DFT results

Within GGA-PBEsol, Sn$_{3}$Si$_{5}$ (R3m) (at 4 GPa) is found to have a volume per atom of 24 A^3/atom.
Within HISS, T′-La$_{2}$CuO$_{4}$ (biaxially strained by +2% in the (110) plane) is found to have a volume per atom of 15 A^3/atom. In experiments on unstrained La2CuO4 (Cmce), the volume is 13.63 Å³/atom (diffraction).
Within HISS, B$_{4}$PAsSb$_{2}$ (Pmm2) is found to have a volume per atom of 15 A^3/atom.
Within MACE-MPA-0 (machine-learned potential), TaV$_{2}$C$_{2}$ (R$\bar{3}$m) is found to have a volume per atom of 11 A^3/atom.
Au4Si (I-42m) was studied in r²SCAN, where its volume per atom equals 18 A^3/atom.
ZrVSb (I4/mmm) was studied in r2SCAN+D3(BJ)-ATM, where its volume per atom equals 19 A^3/atom.
CaZn$_{4}$SeTe$_{4}$ (Imm2) was studied in PET-MAD-S 1.6+D3(BJ) (machine-learned potential), where its volume per atom equals 29 A^3/atom.
Within r²SCAN, Mg2Hg2SeTe3 (P-4m2) is found to have a volume per atom of 33 A^3/atom.
Mg$_{5}$TaO$_{6}$ (C2/m) was studied in BLYP (remark: doubtful: a missing or small moment may come from starting with too little spin, or none), where its volume per atom equals 10 A^3/atom.
Within r2SCAN+D3(BJ), InSbSe (Pm) is found to have a volume per atom of 33 A^3/atom.
Within r²SCAN, AgZnSn (P6$_{3}$mc) is found to have a volume per atom of 23 A^3/atom.
SrO$_{2}$ (Cmcm) (biaxially strained by +2% in the (001) plane) was studied in OFR2, where its volume per atom equals 18 A^3/atom. In experiments on unstrained SrO2 (I4/mmm), the volume is 13.76 Å³/atom (diffraction).
Within r²SCAN, Cd$_{6}$BeS$_{7}$ (R3m) is found to have a volume per atom of 24 A^3/atom.
Within HSE, InAuAs$_{2}$ (P2/m) is found to have a volume per atom of 23 A^3/atom.
NaSe$_{3}$ (Imm2) was studied in r²SCAN, where its volume per atom equals 27 A^3/atom.
Within r2SCAN+D3(BJ), SnO$_{2}$ (Ibam) (at 6 GPa) is found to have a volume per atom of 13 A^3/atom. In the lab, SnO2 (P42/mnm) at ambient pressure shows a volume of 11.92 Å³/atom (diffraction).
Within GGA-PBEsol, Ru3Si (Fm-3m) is found to have a volume per atom of 13 A^3/atom.
Sc4Se5S (Pm) was studied in r²SCAN, where its volume per atom equals 24 A^3/atom.
Ag$_{2}$GeO$_{3}$ (Cc) was studied in r²SCAN, where its volume per atom equals 15 A^3/atom.
Within SevenNet-l3i5+D3(BJ) (machine-learned potential), CaMg5Se6 (C2/m) is found to have a volume per atom of 21 A^3/atom.
Sc$_{3}$GaSi$_{2}$ (Immm) was studied in PET-OMat-S (machine-learned potential), where its volume per atom equals 19 A^3/atom.
Within HSE, Cd$_{2}$Hg$_{3}$ZnS$_{6}$ (Cm) is found to have a volume per atom of 25 A^3/atom.
PtCuNi$_{2}$ (P4/mmm) was studied in EAM (force field), where its volume per atom equals 12 A^3/atom.
CdZn$_{4}$Se$_{4}$Te (Imm2) (at 2 GPa) was studied in GGA-PBEsol, where its volume per atom equals 24 A^3/atom.